Simulation summary

| Formula | Space group | Case | expt. | Functional | Remark | Theoretical smallest valence-to-conduction band gap at the same k-point [eV] |
|---|---|---|---|---|---|---|
| CuPt-ordered GaAlAs2 | R3m | (11-20) surface, 4.1 Å film | - | HSE06@PBE | - | 2.537 |
| Mg<sub>2</sub>ZnO<sub>3</sub> | P-3m1 | - | - | HSE06@PBE | - | 5.092 |
| In<sub>2</sub>AlN<sub>3</sub> (100) surface | Cmc2<sub>1</sub> | film 5.1 angstroms in thickness | - | HSE06@PBE | - | 1.347 |
| ordered Sn<sub>0.5</sub>Ge<sub>0.5</sub>Se | P2<sub>1</sub>/m | 2D sheet, number of layers: 2 | - | rev-vdW-DF2 | - | 1.126 |
| rock-salt KCl (001) surface | - | film 9.4 angstroms in thickness | bulk KCl (rock salt, Fm-3m): band gap 8.7 eV (mostly low-temperature values) | PBEsol | - | 5.020 |
| ordered Cd<sub>0.5</sub>Hg<sub>0.5</sub>S (11-20) surface | P3m1 | film 4.1 angstroms in thickness | - | PBEsol | - | 1.886 |
| 1T-Sc<sub>2</sub>CCl<sub>2</sub> | - | 2D sheet, 1 layer thick | - | HSEsol | - | 2.019 |
| zinc-blende GaN (110) surface | F-43m | film 4.9 angstroms in thickness | bulk GaN (zincblende, F-43m): band gap 3.23 eV (direct, modulated photoreflectance) | HSE06@PBE | - | 2.811 |
| ordered Mg0.5Cd0.5ClBr | #8 | atomically thin sheet, 1-layer | - | HSE06 | - | 4.988 |
| Ba<sub>2</sub>PCl (11-20) surface | R-3m | film 9.1 angstroms in thickness | - | LDA | - | 1.036 |
| rock-salt CsCl (001) surface | Fm-3m | film 10.3 angstroms in thickness | bulk CsCl (CsCl type, Pm-3m): band gap 8.3 eV (mostly low-temperature values) | HSE06@PBE | - | 5.941 |
| Al<sub>2</sub>O<sub>3</sub> (11-20) surface | R-3 | film 9.6 angstroms in thickness | bulk Al2O3 (α, R-3c): band gap 8.8 eV (300 K) | PBE0@PBE | - | 6.211 |
| rock-salt LiBr (001) surface | - | film 16.2 angstroms in thickness | bulk LiBr (Fm-3m): band gap 7.6 eV | HSE06@PBE | - | 6.098 |
| ordered Ga<sub>0.5</sub>Al<sub>0.5</sub>N | P3m1 | - | - | LDA | - | 2.943 |
| Cd<sub>2</sub>HgSSe<sub>2</sub> (100) surface | Imm2 | film 4.3 angstroms in thickness | - | r2SCAN | - | 1.837 |
| Si<sub>2</sub>P<sub>2</sub>S (010) surface | Cmc2<sub>1</sub> | film 12.5 angstroms in thickness | - | HSE06 | - | 2.115 |
| Sc<sub>2</sub>O<sub>3</sub> | R3m | - | Sc2O3 (bixbyite, Ia-3): band gap 6.3 eV | HSE06 | - | 5.325 |
| Bi2Sb2Se3Te3 | Pm | sheet, 1 layer | - | HSEsol | - | 1.558 |
| NbVO5 | Cm | (010) surface, 5.5 Å film | - | HSE06 | - | 3.463 |
| ordered Ge<sub>0.25</sub>Si<sub>0.75</sub> | R3m | - | - | PBE0@PBE | - | 2.380 |
| HfGeO4 | I-4m2 | - | - | LDA | - | 2.988 |
| In<sub>2</sub>GaAlN<sub>4</sub> (11-20) surface | P3m1 | film 6.7 angstroms in thickness | - | r²SCAN+D3(BJ) | - | 1.262 |
| WSSe | R3m | 2D sheet, 1 layer thick | WSSe (alloy, P63/mmc): optical gap 1.77 eV (1 layer, micro-photoluminescence peak) | GLLB-SC | - | 2.440 |
| corundum-type In<sub>2</sub>O<sub>3</sub> (0001) surface | R-3c | film 7.4 angstroms in thickness | In2O3 (Ia-3): optical gap 3.75 eV (direct, undoped) | PBEsol | - | 1.717 |
| In<sub>2</sub>GaAs<sub>2</sub>Sb (010) surface | Imm2 | film 13.1 angstroms in thickness | - | HSE03 | - | 0.879 |
| MoSeTe | P-3m1 | 2D sheet, number of layers: 4 | - | LDA | - | 1.224 |
| NiPtO<sub>4</sub> | P2/m | 2D sheet, number of layers: 2 | - | r²SCAN+rVV10 | - | 0.650 |
| In2SeS | R3m | - | - | HSE06@PBE | - | 1.133 |
| InTe | R3m | - | InTe (tetragonal TlSe-type, I4/mcm): band gap 0.4 eV (77 K, scanning tunnelling spectroscopy) | SCAN | - | 0.404 |
| rock-salt AlN (001) surface | - | film 18.2 angstroms in thickness | AlN (F-43m): smallest direct gap 5.93 eV (film, spectroscopic ellipsometry) | HSE06@PBE | - | 4.423 |
| ordered W<sub>0.5</sub>Mo<sub>0.5</sub>Te<sub>2</sub> | Pmma | - | - | PBE0@PBE | - | 1.931 |
| YbH<sub>2</sub> (110) surface | Pnma | film 8.9 angstroms in thickness | - | HSE06 | 4f levels left out | 3.961 |